revPBE gives Au<sub>2</sub>AlSn in P-6m2, hexagonal (under uniaxial strain of -2.25% in the [0001] direction, other dimensions fixed) a lowest q = 0 optical phonon frequency ν<sub>opt</sub> (minus sign if imaginary) of 47.09 cm-1.
r2SCAN predicts that In<sub>3</sub>Ga<sub>2</sub>AlN<sub>6</sub> in Cm, monoclinic has a hole effective mass m<sub>h</sub>* harmonically averaged over directions of 0.360 mₑ.
PBE gives CoNiSi<sub>4</sub> in R-3m, rhombohedral (+0.75% uniaxial strain parallel to [11-20]) an a of 3.803 Å, a unit-cell parameter c of 18.65 Å, a theoretical density of 4.879 g/cm³, an average distance from each atom to its closest neighbor of 2.311 Å, a minimum distance from Ni to its nearest neighbors of 2.343 Å and a maximum first-shell bond length around nickel of 2.369 Å.
PET-OMAD-S (machine-learned potential) gives Ca<sub>2</sub>In in Pnma, orthorhombic a V/N of 30.7 Å^3/atom. Experiment gives it a volume of 32.53 Å³/atom (diffraction).